In2AlAs2N (space group Imm2)
functional: DFT (PBEsol)
cell volume per atom: 21.0 Å³ per atom

MoAlB MAB phase (space group Cmcm)
functional: DFT (LDA)
DOS within ~0.2 eV of EF: 0.233 states/eV per atom

gadolinium niobium oxide (GdNbO4) (space group P2/c, no. 13)
functional: optB86b-vdW+U
max. atomic spin moment ms: 6.841 μB

W3VSi2C6 (space group P3m1, no. 156), at 5 GPa
functional: mBEEF
DOS within ~0.4 eV of EF: 0.463 states/eV per atom

AlB2As2Sb (space group Imm2, no. 44)
functional: DFT (PBEsol)
calculated band-gap energy: 0.00 eV

Cs3RbAu2AsP (space group Pm, no. 6), on the lattice of Cs3KAu2AsP
functional: DFT (PBEsol)
remark: without LO-TO splitting
highest optical phonon frequency at Γ: 298 cm^-1

MgGeO3 (space group R32)
functional: DFT (LDA)
cell volume per atom: 9.4 Å³ per atom
experiment: MgGeO3 (C2/c): volume = 10.88 Å³/atom (293 K, diffraction)

cesium silver thorium sulfide (Cs2Ag2ThS4) (space group C2/m, no. 12)
functional: hybrid DFT (HSE06)
calculated minimum direct band gap: 2.400 eV

SrAgSCl (space group P4/nmm, no. 129), -1.2% uniaxial strain along [001]
functional: DFT (PBEsol)
remark: doubtful
direction-averaged optical dielectric constant: 5.954
static refractive index n(0) averaged over directions: 2.440

K3H2F (space group I4/mmm, no. 139)
functional: RPA@r²SCAN
formation enthalpy: -1.17 eV atom⁻¹

Al3InSe4 (space group Pm-3m), +1.6% uniaxial strain along [110]
functional: optB88-vdW
E_strained − E_unstrained: 0.983 meV/atom
σ_uniaxial (tensile > 0): 0.728 GPa

V2CGe (space group R3m, no. 160)
functional: hybrid DFT (HSE06)
DOS within ~0.2 eV of EF: 0.451 states/eV per atom
average electron speed at the Fermi level: 3.113 10⁵ m/s

hexagonal close-packed Ar, at 8 GPa
functional: G0W0+BSE
EB of the lowest-lying direct exciton: 1.333 eV
EX (lowest bright state): 12.32 eV
589 nm refractive index with excitonic contributions included: 1.536
experiment: Ar (fcc, Fm-3m) at ambient pressure: exciton binding energy = 2.36 eV (Wannier series Rydberg from n>1 states; n=1 exciton deviates, exciton series spectra); Ar (solid, Fm-3m) at ambient pressure: refractive index = 1.29 (at 488 nm, 60 K)

bismuth indium sulfide (BiInS3) (space group R-3, no. 148)
functional: DFT (PBEsol)
bulk modulus B0: 72 GPa

BeZn2SeTe2 (space group P6_3mc, no. 186)
functional: MACE-MPA-0 (machine-learned potential)
remark: without LO-TO splitting
highest optical phonon frequency at Γ: 482 cm^-1

zircon-type YAsO4
functional: hybrid DFT (HSE06)
calculated band-gap energy: 5.98 eV